First-principles data

Within PET-MAD-S 1.6+D3(BJ) (machine-learned potential), elpasolite Rb2NaYF6 in Fm-3m is found to have a bulk modulus B of 42 GPa.
Measurements on SrTiO3 (perovskite, cubic, Pm-3m) find a density of 5.116 g/cm³ (298 K, X-ray). SrTiO3 (strontium titanium oxide) in #127 was studied in DFT-PBEsol, where its ρ_calc equals 5.141 g/cm3, its average distance from each atom to its closest neighbor equals 2.108 angstrom, its a equals 5.514 angstrom, its length of lattice vector c equals 3.899 angstrom and its mean bond length between the Ti site and its 6 nearest neighbours equals 1.950 angstrom.
BaHgGeSe4 in #40 was studied in DFT-PBEsol, where its electron effective mass m* equals 0.47 m_e.
Within AM05, MgZnO2 in #8 is found to have a volume of 12.0 Å³/atom.
Within MACE-MPA-0 (machine-learned potential), TiGeSi2O8 in #71 ((100) plane strained biaxially by +2%) is found to have a volume of 9.3 Å³/atom.
CuNbO3 in #167 was studied in SCAN, where its electron effective mass m* equals 0.58 m_e.
Within DFT (LDA), V3Mn3Sn2 in Pm (at 2.5 GPa) (remark: doubtful) is found to have a mean density of states in a window of roughly ±0.2 eV centred on EF of 0.793 states/eV per atom, a spin polarization near the Fermi level of 9.41 % and a max. atomic spin moment ms of 1.947 μ_B.
B4AlNP4 in #160 was studied in DFT-PBEsol, where its a equals 3.183 angstrom, its length of lattice vector c equals 39.40 angstrom, its ρ_calc equals 2.999 g/cm3 and its average distance from each atom to its closest neighbor equals 1.878 angstrom.
Within SevenNet-0 (machine-learned potential), Ag2Li2Ta3NbO12 in #146 is found to have an enthalpy of formation of -2.31 eV atom⁻¹.
In the lab, GeZn2O4 (R-3) shows a volume of 13.41 Å³/atom (diffraction). Within DFT-PBE, GeZn2O4 in I-42m is found to have a volume of 13.7 Å³/atom.
In the lab, BiOCl (P4/nmm) shows a smallest direct gap of 3.5 eV (298 K, optical absorption). Within GW (G0W0 from PBE), tetragonal BiOCl in P4/nmm is found to have a theoretical lowest direct band-gap energy E_dir of 3.723 eV.
In4Al2As5Sb in #8 ((100) plane strained biaxially by +2%) was studied in SCAN, where its theoretical band gap Eg equals 0.23 eV.
In experiments on Ni3B (Pnma) at ambient pressure, the volume is 9.48 Å³/atom (293 K, diffraction). Within DFT (LDA), Ni3B (trinickel boride) in #62 (under an applied pressure of 3 GPa) is found to have a volume of 8.8 Å³/atom.
Experimentally, unstrained AlSb (F-43m) has a volume of 28.86 Å³/atom (diffraction). AlSb in F-43m (-1.5% biaxial strain in the (110) plane) was studied in DFT-PBE, where its volume equals 29.5 Å³/atom.
When Pd2Si (P-62m) is measured, the volume is 13.94 Å³/atom (diffraction). Within PET-OMat-S (machine-learned potential), Pd2Si in P-62m is found to have a volume of 14.4 Å³/atom.
NaLiO2 in #194 was studied in HSE06@PBE, where its theoretical band gap Eg equals 4.37 eV.
Within DFT-r2SCAN, cubic cesium lead trifluoride is found to have an enthalpy of formation of -2.69 eV atom⁻¹.
Fe2Ni2O in Cmmm (-1.5% uniaxial strain along [001]) was studied in DFT-PBEsol, where its net magnetic moment μ equals 1.48 μB/atom.
Zr3HfO8 in #15 was studied in DFT-HSE06 (remark: doubtful: it includes the strain energy of another functional's geometry), where its energy difference ΔE with respect to the P-4m2 ordered configuration equals -0.347 meV atom⁻¹.
ZrMoSiGe in #47 (under an applied pressure of 3 GPa) was studied in DFT-r2SCAN, where its mean density of states in a window of roughly ±0.2 eV centred on EF equals 0.511 states/eV per atom and its ⟨vF⟩ equals 5.850 10⁵ m/s.
Within SevenNet-l3i5 (machine-learned potential), KBiSn2O6 in #38 is found to have a volume of 14.1 Å³/atom.
WSSe in #160 was studied in optB88-vdW, where its wavenumber of the lowest-lying optical phonon at the Brillouin zone centre (negative if imaginary) equals 194.5 cm-1.
TiWRu2 in P4/mmm was studied in PW91, where its mean density of states in a window of roughly ±0.2 eV centred on EF equals 0.720 states/eV per atom and its ⟨vF⟩ equals 4.459 10⁵ m/s.
Measurements on SiS2 (I-42d) find a volume of 21.34 Å³/atom (diffraction). Within MACE-MPA-0 (machine-learned potential), SiS2 in P42/mnm (remark: doubtful: it relaxed to a cell whose proportions differ from the given one's by over 8%) is found to have a volume of 18.9 Å³/atom.